First-principles data

With r2SCAN, we obtain for trigonal CsAu3Se2 [P-3m1] (on the lattice of CsAu3Te2) (remark: doubtful: it relaxed to a cell whose proportions differ from the given one's by over 8%) a theoretical energy gap of 2.85 eV.
Calculations on hexagonal Ba3Sr3B2P2O6 [P-6m2] with evGW0@r2SCAN yield a theoretical energy gap of 3.29 eV.
Calculations on tetragonal ordered Zr2.5Ti0.5Sn [I4/mmm] (+4.5% shear strain between [001] and [110]) with HSE12s yield a theoretical energy gap of 0.00 eV.
Calculations on orthorhombic ordered Ta0.75Nb0.25Pt [Fmm2] with r2SCAN yield a theoretical energy gap of 0.00 eV.
Calculations on orthorhombic WPt2Cu [Pmmm] with HSE06 yield a theoretical energy gap of 0.00 eV.
Calculations on hexagonal Ti4GeC2S [P-6m2] (on the lattice of Hf4GeC2S) with PBEsol+DMFT yield a theoretical energy gap of 0.00 eV.
With HSE06, we obtain for VMnAl2 [Imm2] a theoretical energy gap of 0.50 eV.
Calculations on Ga4NP2As [I-42m] (+3.6% shear strain between [110] and [001]) with HSE06 yield a theoretical energy gap of 1.42 eV.
With LDA, we obtain for orthorhombic Ca2Mn4PbGe3 [Amm2] a theoretical energy gap of 0.00 eV.
Calculations on rhombohedral ordered Ga0.2Al0.8Sb [R3m] with SCAN0 yield a theoretical energy gap of 1.95 eV. As measured, Ga0.2Al0.8Sb (alloy, F-43m) has a band gap of 1.49 eV (300 K, cast ingot, p-type 8.6e17 to 2.8e18 cm-3, optical).
With HSE06, we obtain for Cd4HgTe5 [R3m] a theoretical energy gap of 1.01 eV. Experimentally, Cd4HgTe5 (alloy, F-43m) has a band gap of 1.05 eV (300 K, optical transmission).
Calculations on rhombohedral ordered MgSe0.5Te0.5 [R3m] (-3.6% biaxial strain in the (0001) plane) with HSE12 yield a theoretical energy gap of 2.70 eV.
Calculations on Ga5Sb3N6As2 [P3m1] with PBEsol yield a theoretical energy gap of 0.00 eV.
With HSE06, we obtain for MoSi2-type Ti2Pd [I4/mmm] (-3% biaxial strain in the (100) plane) a theoretical energy gap of 0.00 eV.
With r2SCAN0, we obtain for B2 strontia a theoretical energy gap of 5.37 eV. Measurements on SrO (phase not stated) find a band gap of 5.7 eV (indirect, approximate).
Calculations on Ba2CuZn [R3m] with HSE06 yield a theoretical energy gap of 0.00 eV.
With rSCAN, we obtain for NbPdGe [P63/mmc] a theoretical energy gap of 0.00 eV.
Calculations on hexagonal perovskite Ba5Ta4O15 (+1% biaxial strain in the (0001) plane) with HSE06 yield a theoretical energy gap of 4.46 eV. In the lab, Ba5Ta4O15 (P-3m1) shows an optical gap of 4.06 eV (undoped).
With HSEsol, we obtain for hexagonal Al3NP2 [P63mc] (at 7.5 GPa) a theoretical energy gap of 0.91 eV.
Calculations on tetragonal BaInSiF [P4/nmm] with BLYP yield a theoretical energy gap of 0.00 eV.
With PBEsol+D3(BJ), we obtain for rhombohedral Ag3AuSe2 [R-3c] a theoretical energy gap of 0.00 eV. Experimentally, Ag3AuSe2 (I4132) has a band gap of 0.9 eV (powder, diffuse reflectance).
With LDA, we obtain for orthorhombic Ir3Cu [Pmmm] a theoretical energy gap of 0.00 eV.
With PBEsol, we obtain for tetragonal Mg2Sc2Au4B [I4/mmm] (on the lattice of Mg2Sc2Ir4B) a theoretical energy gap of 0.00 eV.
Calculations on SnPtS2TeSe [C2/m] (+2.4% uniaxial strain along [010]) with HSE06+D3(BJ) yield a theoretical energy gap of 0.87 eV.
Calculations on ZrPdZnIn [Imm2] with HSE06 yield a theoretical energy gap of 0.00 eV.
Calculations on rhombohedral RbSnP [R3m] with evGW0@PBEsol yield a theoretical energy gap of 1.13 eV.
Calculations on rhombohedral Ga2AlB2As5 [R3m] with r2SCAN0+SOC yield a theoretical energy gap of 1.63 eV.
Calculations on tetragonal Hf2MoSb [P4/mmm] with HSE06 yield a theoretical energy gap of 0.00 eV.
Calculations on Ba2PtZn [Amm2] with PBEsol yield a theoretical energy gap of 0.00 eV.
Calculations on Ti3Pd [Pm-3n] with PBEsol+DMFT yield a theoretical energy gap of 0.00 eV.
Calculations on triclinic Ba4Sr2Se3Te3 [P-1] with DSH yield a theoretical energy gap of 3.00 eV.
Calculations on Al2BP2As [P3m1] (+1% biaxial strain in the (0001) plane) with HSE06 yield a theoretical energy gap of 1.84 eV.